Computed values

Crystal & Space group & System & Theory & Remark & Result & expt. \\
\hline
Ba$_2$Zn$_4$Al$_2$SiGe & Amm2, no. 38 & - & PET-MAD-S 1.6 (machine-learned potential) & - & volume 22 Å³ per atom & - \\
Ti3Ir & Fm-3m & - & MACE-MPA-0 (machine-learned potential) & - & shear modulus (Hill average) 44.81 GPa; Young's modulus (Hill average) 124.4 GPa; elastic constant C11 293.1 GPa; elastic constant C12 131.1 GPa; elastic constant C44 29.47 GPa; Poisson's ratio (Hill average) 0.388 & - \\
CaPd$_2$As$_2$ (calcium palladium arsenide) & I4/mmm, no. 139 & - & r2SCAN & - & calculated band gap 0.0 eV & band gap = 0 eV (a metal, no gap) \\
Sr$_4$O$_2$I$_3$Br & Cm, no. 8 & - & LDA & doubtful: it includes the strain energy of another functional's geometry & formation energy -2.6 eV per atom & - \\
YAgSn intermetallic & F$\bar{4}$3m, no. 216 & - & PBEsol & doubtful & resistivity at 300 K 42 μΩ cm & - \\
Ti$_3$Pt$_3$Ge$_2$Si & P3m1, no. 156 & - & PBEsol & - & long-wavelength refractive index (mean over directions) 4.331 & - \\
CsLiSnBr$_4$Cl$_2$ & C2, no. 5 & biaxially strained by -3% in the (001) plane, cell otherwise fixed & PET-MAD-S 1.6 (machine-learned potential) & - & lowest optical phonon at the zone centre (negative if imaginary) 30.10 cm⁻¹ & - \\
Hf$_2$AgCu intermetallic & P4/mmm, no. 123 & - & PBEsol & - & bulk modulus 127 GPa & - \\
Cu$_2$CdSiS$_4$ & Pc, no. 7 & - & PET-OMat-S (machine-learned potential) & - & volume 20 Å³ per atom & Cu2CdSiS4 (Pmn21): volume = 19.24 Å³/atom (diffraction) \\
monoclinic As$_2$Se$_3$ & - & -3% [001] uniaxial strain & r2SCAN+rVV10 & - & volume 26 Å³ per atom & unstrained As2Se3 (P21/c): volume = 25.62 Å³/atom (diffraction) \\
TaMo$_5$Rh$_2$ intermetallic & P$\bar{4}$m2, no. 115 & - & MACE-MPA-0 (machine-learned potential) & without LO-TO splitting & highest zone-center phonon frequency 215 cm⁻¹ & - \\
Sb2Se2Te & R-3m & -3% uniaxial strain along [11-20], other dimensions held & HSE12s+SOC & - & calculated band gap 0.3 eV & - \\
MgZn$_4$Se$_5$ (magnesium zinc selenide) & I$\bar{4}$m2, no. 119 & biaxially strained by -4.5% in the (001) plane, cell otherwise fixed & PBEsol & - & calculated smallest direct gap 1.719 eV & - \\
CaBiAsO$_6$ & P312, no. 149 & - & PBEsol & - & calculated band gap 1.6 eV & - \\
Zr2GaC & R3m & - & PBEsol & - & bulk modulus 134 GPa & - \\
LaPt$_2$Sn intermetallic & R$\bar{3}$m, no. 166 & - & r2SCAN+SOC & doubtful & mean Fermi velocity 6.498 10⁵ m/s & - \\
Ag$_2$ZnSiO$_4$ & Pc, no. 7 & +0.5% [001] uniaxial strain & HSE06 & - & longest distance from O to its first shell of neighbours 1.642 Å; mean transverse strain -0.198 % & - \\
K$_2$NaInI$_4$ (potassium sodium indium iodide) & P2/m, no. 10 & - & PBEsol & - & volume 40 Å³ per atom & - \\
ZnS (zinc sulfide) & P3m1, no. 156 & biaxial ε$_∥$ = +0.8%, (0001) plane & r2SCAN+D3(BJ) & - & mean electronic relative permittivity 5.404; long-wavelength refractive index (mean over directions) 2.325; birefringence (extraordinary less ordinary index) -0.001 & unstrained ZnS (wurtzite, P63mc): size of the birefringence = 0.02; unstrained ZnS (zincblende, F-43m): electronic permittivity = 5.07, refractive index = 2.37 (average index) \\
Nb$_3$W intermetallic & Fm$\bar{3}$m, no. 225 & - & r2SCAN & - & electron-phonon coupling constant λ 0.788; electrons' mean free path at 300 K 5.080 nm & - \\
NbZr$_4$TiN$_6$ (niobium zirconium titanium nitride) & P4mm, no. 99 & - & r2SCAN & - & density of states within about 0.4 eV of the Fermi level 0.366 states/eV per atom & - \\
V$_6$C$_3$N$_2$ & C2/m, no. 12 & - & WC & - & density of states within about 0.4 eV of the Fermi level 0.598 states/eV per atom & - \\
Be2ZnCdS4 & Pm & on the lattice of Be2ZnCdSe4 & sX-LDA & - & calculated band gap 2.6 eV & - \\
Bi2O2Se & I4/mmm & -1% uniaxial strain along [100] & r2SCAN+D3(BJ) & - & energy relative to the unstrained cell 0.762 meV/atom; uniaxial stress, positive in tension -1.326 GPa & - \\
Ga$_2$Al$_2$PAs$_3$ & Fmm2, no. 42 & biaxial ε$_∥$ = +1.5%, (001) plane & B1WC & - & calculated smallest direct gap 1.917 eV & - \\
Na$_2$In$_2$TeSe$_3$ & C2, no. 5 & fixed Ag$_2$In$_2$TeSe$_3$ cell & HSE06 & - & calculated band gap 2.5 eV & - \\
In$_3$AlNAs$_3$ & Cm, no. 8 & - & HSEsol & - & density of states within about 0.2 eV of the Fermi level 0.035 states/eV per atom & - \\
Ta2NbW3C4 & Pm & - & PBEsol & - & density 14.64 g/cm³; mean distance to the nearest neighbour 2.135 Å; lattice constant a 5.295 Å; lattice constant b 3.055 Å; lattice constant c 7.602 Å; β of the conventional cell 103.4 ° & - \\
MgGa4O7 & C2/c & - & PBEsol & - & mean electron effective mass 0.30 electron masses & - \\
MgLaNi$_2$P$_2$ (magnesium lanthanum nickel phosphide) & P$\bar{3}$m1, no. 164 & biaxially strained by -1.5% in the (11$\bar{2}$0) plane, cell otherwise fixed & LAK & - & density of states within about 0.2 eV of the Fermi level 0.447 states/eV per atom & - \\
Mg$_3$O$_2$Se & Cc, no. 9 & - & PBE0 & - & volume 15 Å³ per atom & - \\
HfMoPt4 & Pmmm & - & WC & - & density of states within about 0.2 eV of the Fermi level 0.567 states/eV per atom & - \\